Calculated properties

stannite ZnCu2GeSe4 (I-42m, No. 121) / r2SCAN / atomic volume 21.8 Å³/atom [experimental value: volume 21.73 Å³/atom (diffraction)]
Sn2HfS6, sheet, on the lattice of Sn2PtS6 / r2SCAN / lowest ω_opt(Γ) (< 0 if imaginary) 33.26 cm⁻¹